Computed values

## skippenite (Bi2Se2Te) (R-3m), +1.5% biaxial strain in the (0001) plane, other dimensions held
r²SCAN+D3(BJ) results
theoretical lowest direct band-gap energy E_dir: 0.988 eV
observed: unstrained Bi2Se2Te (alloy, R-3m): band gap 0.25 eV (ARPES at 10-80 K)